orthorhombic ScGeAsTe$_4$ (#62) / r²SCAN / ΔE$_f$ -0.50 eV per atom
orthorhombic ZnGeP$_2$ (#33), temperature: 300 / r²SCAN / phonon thermal conductivity along the c axis at 300 K from r2SCAN Boltzmann transport calculations 38.57 W/(m K) / lattice thermal conductivity enhancement on isotopic purification at 300 K (r2SCAN) 7.6 %; vs measured: ZnGeP2 (I-42d): thermal conductivity = 36 W/(m K) (along c, 300 K)
cubic perovskite BaMoO3 (Pm-3m) / r²SCAN / compression modulus 184 GPa
trigonal GaAl$_3$N$_4$ (#156), temperature: 300, grain: 20 / Boltzmann equation in PET-MAD, on a structure that the potential relaxed and DFT didn't / relative coherence contribution to the lattice thermal conductivity at 300 K (BTE, machine-learned potential) 0.00 % / 4-phonon scattering normalised by total scattering for heat-transporting modes at 300 K (phonon Boltzmann equation, MLFF) 2.0 % / Λ$_{50}$ at 300 K (phonon BTE, MLIP) 266.3 nm / lattice thermal conductivity along the a axis at 300 K from the Boltzmann transport equation with a machine learning interatomic potential 173.95 W/(m K) / phononic thermal conductivity κ$_{ph}$ parallel to the crystallographic b axis at 300 K from the BTE with a machine learning potential (MLP) 173.95 W/(m K) / c-axis κ$_{lat}$ at 300 K from Boltzmann transport with a machine-learned force field 80.39 W/(m K)
monoclinic U$_2$Fe$_2$C$_3$ (#12) / r²SCAN / compression modulus 137 GPa
orthorhombic NdTa$_2$O$_6$ (#51) / r²SCAN (remark: 4f moments left out; the magnetic order is undecided) / total magnetic moment per atom 0.05 μ_B/atom
tetragonal Mo$_2$TcSi(212) surface (#131) / r²SCAN / E$_{vac}$ − E$_F$ 4.16 eV
cubic MgBe$_3$Te$_4$ (#215), temperature: 300 / Boltzmann equation in PET-MAD, on a structure that the potential relaxed and DFT didn't / isotropic average of the lattice thermal conductivity κ$_l$ at 300 K from MLP-based BTE calculations 21.58 W/(m K) / lattice thermal conductivity along the most conductive direction at 300 K from the Boltzmann transport equation with a machine-learned potential 21.58 W/(m K) / lattice contribution to the thermal conductivity at 300 K, minimized over direction (Boltzmann equation, ML interatomic potential) 21.58 W/(m K) / ratio of largest to smallest principal lattice thermal conductivity at 300 K from the phonon Boltzmann equation with a machine-learnt potential 1.00 / isotopically pure mean κ$_L$ at 300 K (MLIP, BTE) 24.04 W/(m K) / phonon ⟨Γ/ω⟩ at 300 K (MLIP, BTE) 0.78 %
monoclinic CuCd$_2$GaS$_4$ (#8) / r²SCAN / largest principal value of the r2SCAN BTE lattice thermal conductivity tensor at 300 K 3.05 W/(m K)
Ni5Al6O14 (C2/m) / HSE / calculated direct band gap 4.95 eV
Cs3Ga2(AsO4)3 (Cmc21) / r²SCAN / total magnetic moment per atom 0.00 μ_B/atom
Ca3Mg5Zn10 (Cc), (130) surface / r²SCAN / surface energy per unit area 0.90 J m⁻²